DFT results

Crystal, Symmetry, Case, lab value, Theory, Remark, Result
Ga2ZnSeSTe2, "P1, no. 1", under biaxial strain of -3% in the (100) plane, -, PBEsol, -, calculated smallest direct gap 1.273 eV
Al3P2Sb, "Imm2, no. 44", -, -, HSE06, -, calculated smallest direct gap 1.298 eV
Lu2MgSiO6, "R-3, no. 148", -, -, PBEsol, -, calculated smallest direct gap 5.108 eV
Mg7ZnSi4, P-43m, -, -, M08-SO, -, calculated smallest direct gap 1.688 eV
β-silicon nitride, "P63/m, no. 176", -0.75% uniaxial strain parallel to [11-20], "unstrained Si3N4 (cubic spinel, Fd-3m): band gap = 4.8 eV (powder, soft X-ray absorption and emission spectroscopy)", r2SCANh, -, calculated smallest direct gap 5.982 eV
ZnHg2MgTe4, "P3m1, no. 156", under +1.12% shear between [11-20] and [0001], -, GW (G0W0@r2SCAN), -, calculated smallest direct gap 0.844 eV
BiInO4, "P2/c, no. 13", under biaxial strain of +3% in the (001) plane, -, M11, doubtful, calculated smallest direct gap 6.138 eV
AlGaIn2P3Sb, "Cm, no. 8", under biaxial strain of -2% in the (001) plane, -, HSE06, -, "calculated smallest direct gap 0.851 eV; energy relative to the unstrained cell 6.798 meV/atom; mean in-plane stress, positive in tension -2.224 GPa"
orthorhombic silicon disulfide, -, -1.5% uniaxial strain parallel to [010], -, DD-PBE0, -, calculated smallest direct gap 4.862 eV
KPtO6I, P312, -, -, HSE06, -, calculated smallest direct gap 3.896 eV
Sr2ZrTiO6, Pm, -, -, HSE06, -, calculated smallest direct gap 5.520 eV
W2OF8, "C2/m, no. 12", -, -, HISS, -, calculated smallest direct gap 1.716 eV
CsRb2KH4, P4/mmm, -, -, HSE06, -, calculated smallest direct gap 3.164 eV
Sr3Ba3O2Se4, "C2, no. 5", -, -, r2SCAN, -, calculated smallest direct gap 2.536 eV
Hf3ZrO8, P-4m2, "-2.25% biaxial strain in the (100) plane, other dimensions held", -, r2SCAN, -, calculated smallest direct gap 4.946 eV
Mg4GeSiO8, P3m1, -, -, WC, -, calculated smallest direct gap 4.043 eV